First-principles data

- CrMn2Ni (Fm-3m): rMS-RPBEl (remark: doubtful) density of states within about 0.2 eV of the Fermi energy 0.990 states/eV per atom, mean magnitude of the group velocity on the Fermi surface 2.425 10⁵ m/s, near-EF spin polarization -7.24 %, max. atomic spin moment ms 3.116 μ_B
- AlPtLa2 (R3m): HSE06 density of states within about 0.2 eV of the Fermi energy 0.747 states/eV per atom, mean magnitude of the group velocity on the Fermi surface 3.507 10⁵ m/s
- Au4Nb(101) (I4/mmm), 8.6 Å thick film: r²SCAN+SOC WF 4.82 eV
- InZr5 (Cmmm): HISS density of states within about 0.2 eV of the Fermi energy 0.914 states/eV per atom
- RhCo7Cr (Imm2): PBEsol (remark: doubtful) density of states within about 0.4 eV of the Fermi energy 1.321 states/eV per atom, near-EF spin polarization -36.19 %, max. atomic spin moment ms 1.607 μ_B, CrRh8–CrCo8 mixing energy (I4/mmm endmembers as reference) 16.30 meV per atom
- Zn2KBO3Br2 (R32): DD-r²SCANH calculated maximum gap around the Fermi energy 7.469 eV, calculated electronic gap between occupied and empty levels 7.469 eV [experiment: optical gap = 5.93 eV (UV absorption)]
- CoRuTiGe(110) (F-43m), 6.3 Å thick film: PBEsol net magnetic moment μ 0.00 μ_B/atom
- In2LaKCl6 (R3), neutral vacant Cl site (Vac_Cl) (site 2 of 2), 30-atom cell, μi = μi(pure element): r²SCAN formation energy 3.93 eV
- SnTaS2Se2 (P-3m1), Sb on the S site (Sb_S), substituted fraction x = 1/8: r²SCAN+D3(BJ) substitutional energy 2.31 eV
- Sn2ZrS4Se2 (C2/m), 2D sheet, 1L: HISS CBM effective mass 0.63 mₑ
- W: PBEsol compression modulus 324 GPa [experiment: bulk modulus = 310.6 GPa (single crystal, 298 K, ultrasonic pulse superposition)]
- FeLiSiO4 (Pc), Na on the Li site (Na_Li), substituted fraction x = 1/4: r²SCAN a 5.020 Å, lattice parameter b 5.772 Å, c 7.777 Å, mean dopant–neighbour distance over the 4 closest atoms 2.189 Å, ΔV/V (per-atom volumes) 4.871 %
- Zr4CN(110) (I4_1md), 10.8 Å thick film: r²SCAN surface energy per unit area 2.45 J/m²
- GaCaI3(110) (C2/m), 19.4 Å thick film: LDA ionization potential (IP) 6.06 eV
- VNi2Si3 (P-4m2), Bi substituting for Si (site 1 of 3), 16.7% Bi: PBEsol a 3.885 Å, c 5.682 Å, mean dopant–neighbour distance over the 4 closest atoms 2.552 Å, ΔV/V (per-atom volumes) 8.803 %
- WTa2Ge3Si3 (C2): HSE06 density of states within about 0.2 eV of the Fermi energy 0.184 states/eV per atom
- Hf5Fe4Al (P4/mmm): HSE06 (remark: doubtful) near-EF spin polarization 35.29 %
- AlGa5Mn6(010) (Cmmm), 17.1 Å thick film: HSE06 (remark: doubtful: it includes the strain energy of another functional's geometry) surface energy per unit area 0.69 J/m²
- Al7Cu2Ca3 (C2/m), Ag on the Cu site (Ag_Cu), substituted fraction x = 1/6: r²SCAN density of states within about 0.4 eV of the Fermi energy 0.359 states/eV per atom
- FePt4PdP (P4/mmm), neutral Pd vacancy, 28-atom cell, from the pure elements: PBEsol (remark: not the ground state) formation energy 1.60 eV
- GaAuCa2(110) (Amm2), 9.1 Å thick film: PET-OMAD-S (machine-learned potential) surface energy per unit area 0.65 J/m²
- ilmenite-type TiNiO3, Sn on the Ni site (Sn_Ni), 12.5% Sn doping: r²SCAN+rVV10 (remark: not the ground state) net spin magnetization integrated over the cell 12 μ_B, max. atomic spin moment ms 1.611 μ_B
- YbAsO4 (I4_1/amd): PBEsol volume per atom 12.5 Å3/atom [experiment: volume = 12.64 Å³/atom (293 K, diffraction)]
- GaHg2CuTe4 (I-4), neutral vacant Te site (Vac_Te), 32-atom cell, μi = μi(pure element): SevenNet-l3i5 (machine-learned potential) formation energy 1.62 eV